Simulation summary

- scheelite-type barium molybdate(VI): HSE06 hybrid DFT bulk elastic modulus 60 GPa [measured: bulk modulus 56 GPa (scheelite, high-pressure synchrotron powder X-ray diffraction)]
- hcp zinc metal: revTPSS, Reuss's bound, as under hydrostatic pressure bulk elastic modulus 88 GPa [measured: bulk modulus 70 GPa (polycrystal, 293 K)]
- cubic Be<sub>3</sub>Mn<sub>4</sub>Si<sub>3</sub>O<sub>12</sub>S [P-43n, No. 218]: r2SCAN meta-GGA bulk elastic modulus 122 GPa [measured: bulk modulus 111 GPa (helvite, single crystal, single-crystal compression)]
- Ni [Fm-3m]: vdW-DF3-opt2 bulk elastic modulus 211 GPa [measured: bulk modulus 186 GPa]
- rhombohedral KAl<sub>3</sub>(SO<sub>4</sub>)<sub>2</sub>(OH)<sub>6</sub> [R-3m, No. 166]: r²SCAN, Reuss's bound, as under hydrostatic pressure bulk elastic modulus 57 GPa
- monoclinic caesium dihydrogen phosphate [P2<sub>1</sub>/m, No. 11]: vdW-DF-cx, Reuss's bound, as under hydrostatic pressure bulk elastic modulus 22 GPa
- tetragonal YNi<sub>2</sub>B<sub>2</sub>C (yttrium nickel borocarbide) [I4/mmm, No. 139]: revTPSS bulk elastic modulus 198 GPa [measured: bulk modulus 201.6 GPa (single crystal, 77 K, from ultrasonic single-crystal elastic constants)]
- titanite (calcium titanosilicate) [C2/c, No. 15]: r²SCAN+D3 bulk elastic modulus 139 GPa [measured: bulk modulus 131.4 GPa (titanite structure, A2/a, isothermal, high-pressure phase, fit to data above 3.6 GPa, K' fixed at 4, high-pressure X-ray diffraction)]
- rock-salt TiN [Fm-3m]: PBEsol, Reuss's bound at 300 K, on the crystal relaxed again in that bulk elastic modulus 289 GPa [measured: bulk modulus 282 GPa (powder, radial X-ray diffraction in a diamond-anvil cell at 54.7 degrees)]
- tetragonal Fe<sub>2</sub>As (diiron arsenide) [P4/nmm, No. 129]: r²SCAN, Reuss's bound, as under hydrostatic pressure bulk elastic modulus 109 GPa [measured: bulk modulus 168.6 GPa (high-pressure synchrotron X-ray diffraction)]
- chalcopyrite copper indium selenide: B3LYP bulk elastic modulus 49 GPa [measured: bulk modulus 62 GPa (chalcopyrite)]
- rock-salt YSb [Fm-3m]: LAK bulk elastic modulus 58 GPa [measured: bulk modulus 66 GPa (NaCl type)]
- TlSe-type thallium indium selenide: HSEsol bulk elastic modulus 30 GPa
- gillespite (BaFeSi<sub>4</sub>O<sub>10</sub>): PBE+U, Reuss's bound, as under hydrostatic pressure bulk elastic modulus 76 GPa [measured: bulk modulus 62 GPa (gillespite I (tetragonal), single crystal, isothermal, static compression)]
- half-Heusler titanium cobalt antimonide: PBE+U bulk elastic modulus 143 GPa
- hauerite (manganese disulphide) [Pa-3, No. 205]: r²SCAN+rVV10 bulk elastic modulus 68 GPa [measured: bulk modulus 65.9 GPa (pyrite, powder, 300 K, synchrotron XRD in diamond anvil cell)]